formula, symmetry, case, theory, remark, computed minimum direct band gap [eV], expt.
FeLa4Sb2S10, "Pbcm, #57", on the r2SCAN structure, r2SCANh, -, 1.54, -
MnCsBr3, "P6_3/mmc, #194", -, vdW-DF-cx, -, 2.03, -
beta-BeI2, -, -, r2SCANh, -, 5.23, -
fluorite CaF2, -, -, RPBE, -, 7.40, smallest direct gap 12.1 eV (far-UV reflectance)
SrIn2O4, Pnma, on the r2SCAN structure, G0W0 from PBE, -, 3.59, band gap 3.6 eV (tunnel structure)
HgYCsSe3, "Cmcm, #63", -, "r2SCAN, corrected for spin-orbit coupling", -, 1.77, "band gap 2.54 eV (single crystal, (001) face, single-crystal optical absorption)"
ZnTe, -, -, HSEsol, -, 2.22, band gap 2.3 eV (bulk)
orthoferrite SmFeO3, Pnma, on the r2SCAN+U structure, HISS, 4f levels left out, 4.60, optical gap 2.06 eV
ScSI, "Pmmn, #59", on the r2SCAN+rVV10 structure, DD-RSH-CAM with spin-orbit coupling, -, 3.25, -
NaBH4, P42/nmc, -, B3LYP, -, 8.21, -
MnPSe3, R-3, on the r2SCAN+rVV10 structure, HSE06 hybrid DFT, -, 2.43, band gap 2.5 eV
TaKO3, "Pm-3m, #221", on the r2SCAN structure, HSE06 with spin-orbit coupling, -, 4.02, "smallest direct gap 4.35 eV (single crystal, spectroscopic ellipsometry)"
scheelite-type SrMoO4, I41/a, on the r2SCAN structure, G0W0 from PBE, -, 6.11, -
EuK2GeSe5, "P2_1/c, #14", -, DFT-LDA, -, 0.15, band gap 1.84 eV (monoclinic)
α-alane (AlH3), -, -, r2SCAN0, -, 4.94, "optical gap 3.72 eV (powder, UV-vis diffuse reflectance absorption edge)"
Cs2PdSe8, I41/acd, -, optB88-vdW, -, 1.04, -